Calculations on TiMoTe4 (P-6m2, hexagonal) (+3% biaxial strain in the (0001) plane, other dimensions held) with LDA yield a density of states within about 0.2 eV of the Fermi level of 0.339 states/eV per atom.
Calculations on GdAu3Al7 (R-3c, rhombohedral) with PBE+U yield a largest spin moment on one atom of 6.920 μB.
Calculations on Nb2CuAl (Pmmm) (+0.5% biaxial strain in the (001) plane) with LDA yield a calculated band gap of 0.00 eV.
With PBE, we obtain for SnO2 (Cc, monoclinic) a volume of 23.2 Å³/atom. As measured, SnO2 (P42/mnm) has a volume of 11.97 Å³/atom (diffraction).
With PBEsol, we obtain for wurtzite HgTe (P6_3mc, hexagonal) a volume of 34.6 Å³/atom. When HgTe (F-43m) is measured, the volume is 33.85 Å³/atom (diffraction).
With PET-OMat-S (machine-learned potential), we obtain for GeSi2N4 (P2_1/m, monoclinic) a volume of 11.3 Å³/atom.
Calculations on ZrTi2Cd2Sn2 (Fmmm, orthorhombic) with PET-MAD-S 1.6 (machine-learned potential) yield a lowest optical phonon at the zone centre (negative if imaginary) of 65.57 cm⁻¹.
Calculations on In3GaP4 (P-43m, cubic) with WC yield a calculated band gap of 0.47 eV. In experiments on In0.75Ga0.25P (P63mc), the band gap is 1.6 eV (nanostructure, 10 K, photoluminescence assigned to band-to-band emission).
Calculations on ilmenite-type SnMnO3 (R-3, rhombohedral) with LDA (remark: not the ground state) yield a volume of 11.7 Å³/atom. When it is measured, the volume is 12.02 Å³/atom (diffraction).
Calculations on BaFe2P2 (I4/mmm, tetragonal) (at 10 GPa) with r²SCAN yield a density of states within about 0.2 eV of the Fermi level of 0.465 states/eV per atom.
Calculations on SnGe9 (Imm2) (-1% biaxial strain in the (100) plane) with r²SCAN yield a volume of 23.6 Å³/atom.
Calculations on Pb2Si3C2Ge3 (Imm2) with PBE yield a density of states within about 0.2 eV of the Fermi level of 0.279 states/eV per atom.
With PET-OMat-S+D3(BJ) (machine-learned potential), we obtain for Al2SeS (P-6m2, hexagonal) a shear modulus (Hill average) of 18.99 GPa, a Young's modulus (Hill average) of 47.58 GPa, an elastic constant C11 of 97.97 GPa, an elastic constant C12 of 29.48 GPa, an elastic constant C13 of 11.11 GPa and an elastic constant C33 of 34.20 GPa.
Calculations on Sr2NbSnO6 (I4/m) with PBE yield a density of states within about 0.2 eV of the Fermi level of 0.178 states/eV per atom.
Calculations on LiBaGaP2 (I-4m2, tetragonal) (+1% uniaxial strain along [001]) with PBE+D3 yield a hole mass (harmonic mean over directions) of 0.299 m_e, an energy relative to the unstrained cell of 0.510 meV/atom and a uniaxial stress, positive in tension of 0.814 GPa.
With EAM (force field), we obtain for FeNi5 (P-3m1, trigonal) (+2.4% uniaxial strain along [0001], other dimensions held) an energy relative to the unstrained cell of 6.033 meV/atom and a uniaxial stress, positive in tension of 6.997 GPa.